First-principles data

1. monoclinic Co₃Ir₂ [#12]: DFT (r2SCAN) net magnetization 1.41 μB per atom
2. cubic La₃MgN(111) slab [#221]: r2SCAN+rVV10 work function φ 3.20 eV
3. tetragonal Li₄Ir [#124]: r2SCAN+rVV10 volume 17.0 Å^3/atom
4. cubic tungsten (W) [#223], isolated Sc solute atom: DFT (r2SCAN) W-site substitutional solution enthalpy of Sc 0.85 eV, enthalpy of solution of Sc substituting for W at the solubility limit 0.85 eV, ΔV per Sc-for-W substitution 2.6 Å^3
5. pyrite-type zinc diselenide: DFT (PBEsol) modulus of elasticity in shear 30 GPa, Young's modulus (Y) 79 GPa
6. orthorhombic TiSnS₃ [#62]: r2SCAN+rVV10 heat of formation -1.12 eV/atom
7. spinel MgSc2Se4 [Fd-3m]: hybrid DFT (HSE06) calculated minimum direct band gap 2.01 eV, bandgap calculated with spin–orbit coupling (SOC) 1.86 eV; vs observed: band gap = 2.3 eV (powder, optical absorption)
8. tetragonal Ca₂CdN₂ [#139]: DFT (r2SCAN) volume 17.1 Å^3/atom
9. MnP-type palladium monogermanide: DFT (r2SCAN) volume 16.1 Å^3/atom; vs observed: volume = 15.75 Å³/atom (diffraction)
10. rhombohedral BiSbTe₃ [#160]: r2SCAN+rVV10 theoretical density 6.95 g/cm3, energy relative to competing phases 2 meV atom⁻¹, energy of cohesion 2.74 eV/atom
11. tetragonal Sr₈As₅I [#82]: DD-r2SCANH with spin-orbit coupling calculated band-gap energy 2.46 eV
12. orthorhombic BaIn₂Sb₄ [#62]: r2SCAN+rVV10 heat of formation -0.50 eV/atom
13. orthorhombic Sr₂ZnS₃ [#62], K-for-Zn substitution: the study of a defect (r2SCAN, against HSE06's band edges, with one trapped carrier's self-interaction removed) formation energy of the defect with the Fermi level at mid-gap, under growth conditions that favour it 1.88 eV
14. Tb2TeS [R3m]: DFT (r2SCAN) bulk modulus K 82 GPa
15. tetragonal NdRuGe [#129]: DFT (r2SCAN) modulus of elasticity in shear 45 GPa, Young's modulus (Y) 114 GPa
16. cubic Cu₃TiSe₄(111) slab [#215]: DFT (r2SCAN) surface energy 0.51 J m-2
17. GdCuO2 [R-3m]: r2SCAN+U+rVV10 bulk modulus K 124 GPa
18. orthorhombic HfTi₂O(021) slab [#65]: r2SCAN+rVV10 surface energy 2.36 J m-2
19. rhombohedral Ti₂TaMo₂(112̄0) slab [#166]: DFT (r2SCAN) molecular H₂O adsorption energy (DFT, r2SCAN) -0.81 eV
20. tetragonal PtVO₄ [#109]: DFT (r2SCAN) theoretical density 8.30 g/cm3, energy relative to competing phases 36 meV atom⁻¹, energy of cohesion 5.27 eV/atom
21. tetragonal Mg₂PdAg [#123]: DFT (r2SCAN) heat of formation -0.47 eV/atom
22. trigonal sodium sulfite (Na₂SO₃) [#147]: r2SCAN+rVV10 heat of formation -1.85 eV/atom; vs observed: formation enthalpy = -1100.8 kJ/mol (298 K)
23. tetragonal W₂AlSi₃ [#99]: DFT (r2SCAN) heat of formation -0.27 eV/atom
24. rhombohedral Sb₂Se₂S [#166]: HSE06+D3 volume 24.5 Å^3/atom
25. orthorhombic HgZnAsBr [#51], neutral Br vacancy: DFT (r2SCAN) ΔM_tot per vacancy 0.00 μB
26. metanatrolite (Na₂Al₂Si₃O₁₀) [#5]: DFT (r2SCAN) net magnetization 0.00 μB per atom
27. orthorhombic FePt₅ [#65]: DFT (r2SCAN) heat of formation -0.22 eV/atom
28. Cs16OF15 [R-3m]: DFT (r2SCAN) theoretical density 5.19 g/cm3, energy relative to competing phases 91 meV atom⁻¹, energy of cohesion 3.49 eV/atom
29. rhombohedral manganese bismuth telluride (Bi₂MnTe₄) [#166]: r2SCAN+rVV10 lowest optical phonon frequency ω_opt(Γ) 29 cm^-1, maximum phonon frequency ω_max at the Gamma point (no NAC) 157 cm^-1
30. monoclinic ZrTi₂O₆ [#12]: hybrid DFT (HSE06) net magnetization 0.00 μB per atom
31. hexagonal MoNiP₂(101̄3) slab [#194]: DFT (r2SCAN) (remark: on (10−13), next to Mo) dissociation barrier of adsorbed H₂ (r2SCAN) 0.19 eV, r2SCAN dissociative adsorption energy of H₂ (adjacent fragments) -0.94 eV, H₂ dissociation TS energy (r2SCAN) -0.11 eV
32. hexagonal Ca₃SbBO₃ [#194], interstitial Na: the study of a defect (r2SCAN, against HSE06's band edges) formation energy of the defect with the Fermi level at mid-gap, under growth conditions that favour it 1.35 eV, E_f(Na_i) at EF = E_VBM + Eg/2 with μ_Na at its elemental value 0.98 eV